At the HSE06+D3 level, C<sub>16</sub>H<sub>8</sub>F<sub>6</sub>O<sub>6</sub>S<sub>2</sub> (P-1) (at 3 GPa) shows a lattice parameter a of 5.588 angstrom, a cell length b of 8.152 angstrom, a lattice constant c of 9.255 angstrom, a crystal density of 2.121 g/cm³, a mean NN distance of 1.246 angstrom and a shortest bond length from H to its first coordination sphere of 1.076 angstrom. Experiment gives C16H8F6O6S2 (P-1) a = 5.801, b = 8.592, c = 9.705 Å (single crystal, 100 K, single-crystal X-ray diffraction, on the paper's own axes). At the MS2 level, a sheet of CdSnSeTe (-1% biaxial strain in its plane) (remark: doubtful) shows an E<sub>vac</sub> − E<sub>CBM</sub> of 4.48 eV.